DFT results

According to r2SCAN meta-GGA, K2Zn3Se4 (Ibam) has a density of 4.23 g cm⁻³, a decomposition energy (negative if stable) of -3 meV/atom and a cohesive energy (E_coh) of 2.87 eV/atom. At the r2SCAN meta-GGA level, Ni2Ga (0001) (P63/mmc) (ISPIN = 1) shows a surface energy γ of 1.82 J/m^2. At the HSE06 hybrid DFT level, In6S7 (P21/m) shows a theoretical minimum vertical gap between the valence and conduction bands of 0.81 eV. When it is measured, the band gap is 0.64 eV (single crystal, electrical conductivity and Hall coefficient against temperature). At the HSE06 hybrid DFT level, tavorite-type LiV(PO4)F (remark: the magnetic order is undecided) shows a largest atomic magnetic moment of 1.55 μB, a magnetization of 0.27 T and a lowest energy among non-FM spin configurations, referenced to FM of 0.0 meV per magnetic atom. According to DFT (PBEsol), Zr5CrSb2 (I4/mcm) has a B0 of 115 GPa. According to r2SCAN meta-GGA, LiHf2Re (Fm-3m) has a formation energy per atom of -0.19 eV/atom. At the r2SCAN meta-GGA level, HfSe2S (P21/m) shows a mean atomic volume of 23.2 Å3/atom. According to r2SCAN meta-GGA, Li3VO4 (Pmn21) has a density of 2.69 g cm⁻³, a decomposition energy (negative if stable) of -154 meV/atom and a cohesive energy (E_coh) of 5.15 eV/atom.